defect chalcopyrite zinc aluminum selenide, under uniaxial strain of -1% in the [001] direction | DFT (r2SCAN) | cell volume per atom 24.1 Å^3/atom; vs experiment: unstrained ZnAl2Se4 (I-4): volume = 23.58 Å³/atom (diffraction)
Hf2TiGeSi4 in Pm, no. 6, under uniaxial strain of -1.2% in the [010] direction | DFT-PBE | cell volume per atom 16.8 Å^3/atom
CuBiCl4 in R-3m, no. 166 | MS2 | cell volume per atom 23.8 Å^3/atom
MgHg3S2Se2 in Amm2, no. 38 | SevenNet-0 (machine-learned potential) | cell volume per atom 28.0 Å^3/atom
Sn2SeTe in R-3m, no. 166 | DFT-PBE | cell volume per atom 30.2 Å^3/atom
wurtzite mercuric sulfide | PET-OMat-S (machine-learned potential) | cell volume per atom 27.0 Å^3/atom; vs experiment: HgS (F-43m): volume = 25.05 Å³/atom (diffraction)
zincblende SiGe in F-43m, no. 216 | GFN1-xTB (tight binding) | cell volume per atom 23.1 Å^3/atom
L10 NiFe in P4/mmm | DFT-PBE | cell volume per atom 11.4 Å^3/atom; vs experiment: volume = 11.49 Å³/atom (diffraction)
Hf2ZrS6 in R-3, no. 148, biaxial ε_∥ = +2.25%, (0001) plane | PET-OMat-S+D3(BJ) (machine-learned potential) | cell volume per atom 22.3 Å^3/atom
Ca5Bi3 in P63/mcm, no. 193 | PET-OMAD-S (machine-learned potential) | cell volume per atom 31.4 Å^3/atom
silicon dioxide in C2221, no. 20, under uniaxial strain of +2% in the [001] direction | DFT-PBEsol | cell volume per atom 15.6 Å^3/atom; vs experiment: unstrained SiO2 (C2221): volume = 15.08 Å³/atom (diffraction)
B2NSb in P-6m2 | rev-vdW-DF2 | cell volume per atom 15.6 Å^3/atom
In4P3N in P-43m, +1.6% biaxial strain in the (001) plane | DFT-PBE | cell volume per atom 23.8 Å^3/atom
Ge5HfN8 in I-4, no. 82 | DFT-PBEsol | cell volume per atom 11.9 Å^3/atom
tungsten monosulfide in P-6m2, no. 187 | DFT (LDA) | cell volume per atom 13.9 Å^3/atom
Cd2Ge2N3Br3 in R3, no. 146 | SevenNet-0 (machine-learned potential) | cell volume per atom 19.0 Å^3/atom
Au2InScF6 in Fm-3m, no. 225 | DFT-PBEsol | cell volume per atom 14.6 Å^3/atom
MgCdO2 in P4/mmm, no. 123 | RPBE | cell volume per atom 12.4 Å^3/atom
Ni3ZnB in Pm-3m, no. 221 | SevenNet-0 (machine-learned potential) | cell volume per atom 11.2 Å^3/atom
HgBe3S2Se2 in Pmm2, +2% biaxial strain in the (010) plane | PET-OMAD-S (machine-learned potential) | cell volume per atom 18.4 Å^3/atom
WMo in P2/m, no. 10, biaxial ε_∥ = +1%, (001) plane | PET-OMAD-S (machine-learned potential) | cell volume per atom 15.7 Å^3/atom
KLi2AuO2 in I4mm, no. 107 | DFT-PBE | cell volume per atom 14.9 Å^3/atom
bismuth(III) telluride in R-3m, no. 166, biaxial ε_∥ = -0.5%, (0001) plane | PBE+D3(BJ) | cell volume per atom 33.3 Å^3/atom; vs experiment: unstrained Bi2Te3 (R-3m): volume = 33.95 Å³/atom (diffraction)
WMoS3Se in P3m1, no. 156, biaxial ε_∥ = -1.5%, (0001) plane | PBE+D3(BJ) | cell volume per atom 17.5 Å^3/atom